DFT results

r2SCAN meta-GGA run on Zr2Zn3Al in R-3m, (11-20) surface finished: work function Φ = 4.19 eV
DFT-LDA run on Hf-Zr compound HfZr in P-6m2, No. 187, (11-20) surface plane finished: work function Φ = 3.40 eV
r2SCAN meta-GGA run on strontium nickel antimonide (Sr2Ni9Sb) in Cmmm, No. 65, (010) surface plane finished: work function Φ = 2.78 eV
r2SCAN meta-GGA run on Hf-Ru-Al compound Hf2RuAl3 in P63/mmc, No. 194, (21-30) surface plane finished: work function Φ = 3.99 eV
r2SCAN meta-GGA run on TaPt3 in Pmmn, (021) surface finished: work function Φ = 5.10 eV
r2SCAN+rVV10 run on Sr-Cu-Sn compound SrCu2Sn2 in C2/m, No. 12, (40-1) surface plane finished: work function Φ = 3.65 eV
r2SCAN meta-GGA run on Cu-Au compound Cu2Au in Cmcm, No. 63, (151) surface plane finished: work function Φ = 4.80 eV
r2SCAN meta-GGA run on lithium cadmium germanide (LiCdGe) in P21/c, No. 14, (10-2) surface plane finished: work function Φ = 3.51 eV
r2SCAN meta-GGA run on ScPt2Si in Cmcm, (130) surface finished: work function Φ = 4.37 eV
r2SCAN meta-GGA run on cerium molybdenum nitride (CeMoN2) in Pnma, No. 62, (011) surface plane finished: work function Φ = 1.78 eV
r2SCAN+rVV10 run on HfTi2N2 in Immm, (103) surface finished: work function Φ = 3.32 eV
r2SCAN+rVV10 run on Er-Tl compound ErTl7 in P4/mmm, No. 123, (001) surface plane finished: work function Φ = 3.62 eV
DFT (PBEsol) run on Ti2Ni3Si in P63/mmc, (10-11) surface, no spin finished: work function Φ = 3.87 eV
r2SCAN meta-GGA run on Ti-Nb-Ga compound Ti3Nb2Ga3 in P63/mcm, No. 193, (0001) surface plane finished: work function Φ = 3.73 eV
r2SCAN meta-GGA run on niobium silicide (NbSi) in Immm, No. 71, (011) surface plane finished: work function Φ = 4.50 eV
r2SCAN meta-GGA run on C54 TiSi2 (311) finished: work function Φ = 4.14 eV; vs experiment: TiSi2 (Fddd): work function = 4.53 eV (photoemission in ultrahigh vacuum)
r2SCAN meta-GGA run on Y-Pb compound Y5Pb3 in P63/mcm, No. 193, (0001) surface plane finished: work function Φ = 2.72 eV
r2SCAN meta-GGA run on orthorhombic CaVO3 (121) finished: work function Φ = 4.15 eV
DFT (PBEsol) run on cubic Laves phase NdIr2 (100) finished: work function Φ = 3.82 eV
DFT-LDA run on scandium gallium telluride (Sc2GaTe) in P63/mmc, No. 194, (10-12) surface plane finished: work function Φ = 3.37 eV
r2SCAN meta-GGA run on gadolinium silicide (GdSi2) in I41/amd, No. 141, (103) surface plane finished: work function Φ = 4.32 eV
r2SCAN meta-GGA run on Pr-Ir-Zn compound PrIr2Zn4 in P42/mnm, No. 136, (110) surface plane finished: work function Φ = 4.25 eV
r2SCAN meta-GGA run on V-Ru-Be compound V2Ru3Be in P4/mmm, No. 123, (102) surface plane finished: work function Φ = 4.66 eV
r2SCAN meta-GGA run on antiperovskite Sc3InN in Pm-3m, (210) surface finished: work function Φ = 3.33 eV